{"compound": "TaSe2", "space_group": "R-3m, #166", "measured": "TaSe2 (P63/mmc): volume = 21.58 Å³/atom (diffraction)", "method": "r²SCAN+D3(BJ)", "volume [Å³ per atom]": 22}
{"compound": "Pd3Au3In2", "space_group": "Pmmm", "system": "-0.5% uniaxial strain along [001]", "method": "DFT (PBEsol)", "reflectance at 589 nm [%]": 60.81, "refractive index at 589 nm": 2.398, "extinction coefficient at 589 nm": 3.596, "refractive index at 193 nm": 1.514, "extinction coefficient at 193 nm": 1.797}
{"compound": "Nb15V", "space_group": "Cmmm", "system": "+6.75% shear strain between [001] and [100]", "method": "DFT (PBEsol)", "remark": "doubtful", "energy relative to the unstrained cell [meV/atom]": 5.678}
{"compound": "Al2Nb", "space_group": "P6422, #181", "method": "DFT (PBEsol)", "volume [Å³ per atom]": 17}
{"compound": "GaTl2Cs3O6", "space_group": "C2/m, #12", "system": "(010) biaxial strain, ε = +1.5%", "method": "hybrid DFT (HSE06)", "calculated band gap [eV]": 2.3}
{"compound": "ZnPbMg2Te4", "space_group": "Pm, #6", "system": "+1% [100] uniaxial strain", "method": "r²SCAN+D3(BJ)", "calculated smallest direct gap [eV]": 1.787}
{"compound": "NiPt3Co2Fe6", "space_group": "Amm2, #38", "method": "EAM (force field)", "lowest optical phonon at the zone centre (negative if imaginary) [cm⁻¹]": 43.51}
{"compound": "VMgN2", "space_group": "R-3m, #166", "system": "opposite spins on successive (10-11) layers", "method": "HISS", "magnetic moment [μB per atom]": 0.0}
{"compound": "Si5Ge4Sn", "space_group": "Imm2", "method": "GFN1-xTB (tight binding)", "volume [Å³ per atom]": 24}
{"compound": "Zn4PdU", "space_group": "F-43m, #216", "method": "DFT (r2SCAN)", "density of states within about 0.2 eV of the Fermi level [states/eV per atom]": 1.030, "spin polarisation near the Fermi level [%]": 60.61, "largest spin moment on one atom [μB]": 2.781}
{"compound": "ordered Cd0.6Mg0.4Te", "space_group": "R3m, #160", "system": "+2.4% equibiaxial strain in (0001), other strain components zero", "method": "DFT (LDA)", "hole mass (harmonic mean over directions) [m_e]": 0.202}
{"compound": "VZr2S4Te2", "space_group": "Cm, #8", "method": "rev-vdW-DF2", "density of states within about 0.2 eV of the Fermi level [states/eV per atom]": 0.494, "spin polarisation near the Fermi level [%]": 73.11, "largest spin moment on one atom [μB]": 1.154}
{"compound": "Nb2SrCa3O9", "space_group": "P-3m1, #164", "method": "CHGNet 0.3.0 (machine-learned potential)", "lowest optical phonon at the zone centre (negative if imaginary) [cm⁻¹]": -205.9}
{"compound": "ordered In0.5Sc0.5N", "space_group": "Pmc21, #26", "system": "fixed InGaN2 cell", "method": "TPSS", "hole mass (harmonic mean over directions) [m_e]": 1.440}
{"compound": "ordered PbS0.25Te0.75", "space_group": "R-3m, #166", "system": "R3m configuration, 12% heteroatomic pairs", "method": "hybrid DFT (HSE06)", "remark": "doubtful: it includes the strain energy of another functional's geometry", "energy relative to the R-3m order [meV/atom]": 0.133}
{"compound": "Ir3Si2", "space_group": "P-3m1, #164", "system": "(0001) biaxial strain, ε = +1%", "method": "LDA (VWN)", "density of states within about 0.2 eV of the Fermi level [states/eV per atom]": 0.208}
{"compound": "Be4MgSSe4", "space_group": "R3m, #160", "method": "PET-OMat-S (machine-learned potential)", "volume [Å³ per atom]": 18}
{"compound": "LaYO3", "space_group": "Imma", "system": "-1% biaxial strain in the (100) plane", "method": "DFT (r2SCAN)", "electron effective mass [electron masses]": 0.94}
{"compound": "Mg2CsI5", "space_group": "C2, #5", "method": "DFT (r2SCAN)", "mean distance from the Mg site to its 4 nearest neighbours [Å]": 2.737}
{"compound": "SnS", "space_group": "P4/nmm, #129", "system": "Cmce symmetry prior to optimization", "measured": "SnS (Pnma): volume = 24.19 Å³/atom (diffraction)", "method": "r²SCAN+rVV10", "volume [Å³ per atom]": 25}
{"compound": "MgCaC2N4", "space_group": "R-3m, #166", "method": "DFT (PBEsol)", "volume [Å³ per atom]": 13}
{"compound": "Pb3P2O8", "space_group": "C2/m, #12", "method": "HSEsol", "calculated band gap [eV]": 4.5}
{"compound": "Sn2IrMg", "space_group": "Cmcm, #63", "system": "+3% [001] uniaxial strain", "method": "r²SCAN+rVV10", "density of states within about 0.2 eV of the Fermi level [states/eV per atom]": 0.261}
{"compound": "ordered Bi2Te2Se0.5S0.5", "space_group": "P2/m, #10", "system": "-2.25% [010] uniaxial strain", "method": "PBEsol0", "calculated smallest direct gap [eV]": 1.437}
{"compound": "Sn4PbAs2", "space_group": "P1", "method": "DFT (PBEsol)", "formation energy [eV per atom]": 0.0}
{"compound": "SnNbMo2S8", "space_group": "Amm2, #38", "system": "-2.4% strain along the [001] axis, no transverse cell relaxation", "method": "r²SCAN+D3(BJ)", "calculated band gap [eV]": 0.0}
{"compound": "ordered In0.6Ga0.4As", "space_group": "C2, #5", "method": "SevenNet-l3i5 (machine-learned potential)", "bulk modulus [GPa]": 52}
{"compound": "27H-SiC", "space_group": "P3m1", "system": "+1% uniaxial strain along [11-20]", "method": "MACE-MPA-0 (machine-learned potential)", "energy relative to the unstrained cell [meV/atom]": 1.327, "uniaxial stress, positive in tension [GPa]": 4.020}
{"compound": "Nb2CrTiC4", "space_group": "C2/m, #12", "method": "DFT (r2SCAN)", "density of states within about 0.2 eV of the Fermi level [states/eV per atom]": 0.259, "spin polarisation near the Fermi level [%]": -13.09, "largest spin moment on one atom [μB]": 2.256}
{"compound": "InMgCl5", "space_group": "Immm, #71", "method": "DFT (r2SCAN)", "volume [Å³ per atom]": 27}
{"compound": "Cd6SrAs2", "space_group": "P4/mmm, #123", "system": "under 3 GPa pressure", "method": "DFT (r2SCAN)", "remark": "doubtful", "density of states within about 0.2 eV of the Fermi level [states/eV per atom]": 0.373}
{"compound": "Fe3B", "space_group": "I-42m, #121", "method": "BLYP", "density of states within about 0.4 eV of the Fermi level [states/eV per atom]": 0.919, "spin polarisation near the Fermi level [%]": -0.37, "largest spin moment on one atom [μB]": 1.824}